Computed values

MgGeSn2O6 (R3) was studied in DFT-PBE, where its lattice parameter a equals 5.452 angstrom, its lattice parameter c equals 14.79 angstrom, its ρ_calc equals 5.628 g/cm³, its mean nearest-neighbour (NN) spacing equals 2.095 angstrom and its mean nearest-neighbour (NN) distance of tin for a coordination number of 6 equals 2.116 angstrom.
B33 ZrNi (Cmcm) was studied in DFT-r2SCAN, where its lattice parameter a equals 3.270 angstrom, its unit-cell parameter b equals 10.00 angstrom, its lattice parameter c equals 4.044 angstrom, its ρ_calc equals 7.528 g/cm³, its mean nearest-neighbour (NN) spacing equals 2.638 angstrom and its shortest interatomic distance equals 2.618 angstrom. As measured, it has a = 3.262, b = 9.972, c = 4.103 Å (orthorhombic Cmcm, 300 K, powder XRD, on the paper's own axes).
Within rev-vdW-DF2, FeI2 (P-3m1) is found to have a lattice parameter a of 3.960 angstrom and a lattice parameter c of 6.629 angstrom. As measured, it has a = 4.05 Å (CdI2 type).
Si at the In position in indium(II) sulfide (P63/mmc) (1 out of 16) was studied in PBE+D3(BJ), where its lattice parameter a equals 3.859 angstrom, its lattice parameter c equals 16.03 angstrom, its doped-site bond distance d_avg, averaged over the 4 nearest neighbours equals 2.316 angstrom and its volume change per atom equals -1.504 %.
Within DFT-PBE, MgCd3Zn2S6 (P3m1) is found to have a lattice parameter a of 4.044 angstrom and a lattice parameter c of 19.96 angstrom.
Within DFT-r2SCAN, ScAl2N3 (P63mc) is found to have a lattice parameter a of 3.233 angstrom and a lattice parameter c of 15.50 angstrom.
Within DFT-PBEsol, SnPb3Se4 (Pm-3m) is found to have a lattice parameter a of 6.068 angstrom.
Within DFT-PBE, an isolated sheet of dibismuth tritelluride is found to have a lattice parameter a of 4.417 angstrom, a unit-cell parameter b of 7.658 angstrom, a mean nearest-neighbour (NN) spacing of 3.116 angstrom, a vertical height h between the lowest and highest atoms of 7.566 angstrom and a mean nearest-neighbour (NN) distance of tellurium for a coordination number of 3 of 3.145 angstrom.
Pt at the Pd position (11-fold site) in Pd5CdSe (P4/mmm) (dopant: Pt, 5%) was studied in DFT-r2SCAN, where its lattice parameter a equals 4.032 angstrom, its lattice parameter c equals 7.096 angstrom, its doped-site bond distance d_avg, averaged over the 11 nearest neighbours equals 2.809 angstrom and its volume change per atom equals 0.048 %.
Within DFT-PBE, Zr4Co7Ge6 (Im-3m) is found to have a lattice parameter a of 7.881 angstrom.
Within DFT-r2SCAN, ZrHfC2 (R-3m) is found to have a lattice parameter a of 3.306 angstrom, a lattice parameter c of 16.20 angstrom, a ρ_calc of 9.543 g/cm³, a mean nearest-neighbour (NN) spacing of 2.332 angstrom and a shortest interatomic distance of 2.326 angstrom.
Within DFT-PBE, coesite (SiO2) (C2/c) is found to have a lattice parameter a of 7.263 angstrom, a unit-cell parameter b of 12.54 angstrom and a lattice parameter c of 7.248 angstrom. As measured, SiO2 (C2/c) has a = 7.143, c = 12.36 Å (coesite, 296 K, monoclinic setting with gamma = 120 deg, X-ray diffraction, on the paper's own axes).
As at the Si position (site 1 of 3) in Pt4GeSi3 (Pm) (dopant: As, 16.7%) was studied in DFT-PBE, where its lattice parameter a equals 5.738 angstrom, its unit-cell parameter b equals 3.687 angstrom, its lattice parameter c equals 6.095 angstrom, its doped-site bond distance d_avg, averaged over the 8 nearest neighbours equals 2.749 angstrom and its volume change per atom equals 2.314 %.
CsTiF3 (Pm-3m) was studied in DFT-PBEsol, where its lattice parameter a equals 4.270 angstrom.
MgHgTe2 (R3m) was studied in DFT-r2SCAN, where its lattice parameter a equals 4.622 angstrom and its lattice parameter c equals 22.44 angstrom.
tetradymite-type Bi2Se2Te was studied in PBE+D3(BJ), where its lattice parameter a equals 4.231 angstrom, its lattice parameter c equals 28.83 angstrom, its ρ_calc equals 7.841 g/cm³, its mean nearest-neighbour (NN) spacing equals 2.947 angstrom and its mean interlayer distance equals 9.610 angstrom. As measured, it has a = 4.183, c = 29.12 Å (skippenite) and a density of 7.94 g/cm³ (skippenite, calculated from X-ray cell).
AlInO3 (P63/mmc) was studied in DFT-r2SCAN, where its lattice parameter a equals 3.253 angstrom, its lattice parameter c equals 11.88 angstrom, its ρ_calc equals 5.787 g/cm³, its mean nearest-neighbour (NN) spacing equals 1.937 angstrom and its shortest interatomic distance equals 1.878 angstrom.
Y at the Ba position in BaAuAs (P63/mmc) (1 out of 8) was studied in DFT-PBEsol, where its lattice parameter a equals 4.517 angstrom, its lattice parameter c equals 8.834 angstrom, its doped-site bond distance d_avg, averaged over the 12 nearest neighbours equals 3.320 angstrom and its volume change per atom equals -3.123 %.
ScVAl2Sb2 (F222) was studied in DFT-PBEsol, where its lattice parameter a equals 5.318 angstrom, its unit-cell parameter b equals 9.055 angstrom, its lattice parameter c equals 9.293 angstrom, its ρ_calc equals 5.839 g/cm³, its mean nearest-neighbour (NN) spacing equals 2.766 angstrom and its mean nearest-neighbour (NN) distance of vanadium for a coordination number of 14 equals 3.102 angstrom.
Cd at the La position in CsLaS2 (R-3m) (1 out of 7) was studied in DFT-PBEsol, where its lattice parameter a equals 4.246 angstrom, its lattice parameter c equals 23.75 angstrom, its doped-site bond distance d_avg, averaged over the 6 nearest neighbours equals 2.787 angstrom and its volume change per atom equals -1.919 %.
3C-carborundum (F-43m) was studied in DFT-PBEsol, where its lattice parameter a equals 4.359 angstrom, its ρ_calc equals 3.215 g/cm³, its mean nearest-neighbour (NN) spacing equals 1.888 angstrom and its shortest distance between non-H atoms equals 1.888 angstrom. Experimentally, SiC (F-43m) has a = 4.359 Å (β zincblende, high-purity) and a density of 3.22 g/cm³ (β, face-centered cubic, X-ray density).
Within DFT-PBEsol, Si at the Al position in Cu2GaAlO4 (P-3m1) (1 out of 4) is found to have a lattice parameter a of 2.894 angstrom, a lattice parameter c of 11.51 angstrom, a doped-site bond distance d_avg, averaged over the 6 nearest neighbours of 1.835 angstrom and a volume change per atom of 0.087 %.
I substituting for Br in Cs2ClBr (R-3m) (1 in 7) was studied in DFT-PBE, where its lattice parameter a equals 5.133 angstrom, its lattice parameter c equals 25.22 angstrom, its doped-site bond distance d_avg, averaged over the 6 nearest neighbours equals 3.798 angstrom and its volume change per atom equals 1.407 %.
Within DFT-PBE, Li at the Zn position in NaZnP (P4/nmm) (+3% (001) epitaxial strain, dopant fraction 1/8) is found to have a lattice parameter a of 4.190 angstrom, a lattice parameter c of 6.786 angstrom, a doped-site bond distance d_avg, averaged over the 4 nearest neighbours of 2.563 angstrom and a volume change per atom of -0.089 %.